Simulation summary

Formula & Space group & Case & Method & Remark & Result & lab value \\
\hline
Ni2Ge & P-62m & Zn substituting for Ge (site 1 of 2), 1 in 9 & r2SCAN meta-GGA & - & lattice constant a 6.573 Å; lattice constant c 2.786 Å; mean distance from the doped site to its 9 nearest neighbours 2.421 Å; change in volume per atom -1.167 % & - \\
ZnGa$_{2}$SnN$_{4}$ & I$\bar{4}$, tetragonal & neutral O interstitial (O$_{\mathrm{i}}$), supercell of 40 atoms & DFT-LDA & - & calculated widest gap near the Fermi level 0.666 eV; calculated gap between filled and empty levels 0.666 eV & - \\
Y$_{8}$PtSe$_{3}$S$_{4}$ & R$\bar{3}$m, rhombohedral & neutral vacancy on the Y sublattice (V$_{\mathrm{Y}}$) (next to 3 S and 3 Se), relative to the pure elements, supercell of 64 atoms & r2SCAN meta-GGA & doubtful & formation energy 1.2 eV & - \\
(10$\bar{1}$0) FeCo$_{5}$ surface & P$\bar{6}$2m, hexagonal & film thickness 7.4 Å & HSE06 hybrid DFT & doubtful: the cells may be in different spin or electronic states, so their differences needn't come from the stated change & density of states within about 0.2 eV of the Fermi level 0.322 states/eV per atom; spin polarisation near the Fermi level -11.55 %; largest spin moment on one atom 3.146 μB & - \\
MgSnO$_{2}$ & Aem2, orthorhombic & neutral interstitial O (O$_{\mathrm{i}}$), supercell of 32 atoms & DFT-LDA & doubtful & calculated widest gap near the Fermi level 0.318 eV & - \\
Rh$_{4}$ZnGe$_{2}$ & P4/mmm, tetragonal & In substitutional on Zn (In$_{\mathrm{Zn}}$), 1/4 substitution & r2SCAN meta-GGA & - & density of states within about 0.4 eV of the Fermi level 0.317 states/eV per atom & - \\
PdTe$_{5}$ & P2/m, monoclinic & In substitutional on Pd (In$_{\mathrm{Pd}}$), 1/4 substitution & r2SCAN+rVV10 & doubtful: it includes the strain energy of another functional's geometry & substitution energy 0.4 eV & - \\
corundum-type indium oxide & R$\bar{3}$c, rhombohedral & - & GW (G0W0 from r2SCAN) & - & calculated smallest direct gap 2.545 eV & In2O3 (bixbyite, Ia-3): band gap 2.93 eV \\
Ru3Ni & P-6m2 & (11-20) surface, 8.0 Å film & HISS & - & calculated band gap 0.0 eV & - \\
(110) MgLaNiAl surface & Cmc2$_{1}$, orthorhombic & film thickness 7.9 Å & HSE06 hybrid DFT & - & calculated band gap 0.0 eV & - \\
Sb$_{2}$SSe$_{2}$ & R3m, rhombohedral & - & HSE03 & - & calculated smallest direct gap 0.697 eV & Sb2SSe2 (alloy, Pnma): band gap 1.25 eV (nanostructure, optical absorption) \\
ordered GaP$_{0.8}$As$_{0.2}$ & I$\bar{4}$m2, tetragonal & - & MACE-MPA-0 (machine-learned potential) & - & formation energy -0.4 eV per atom & - \\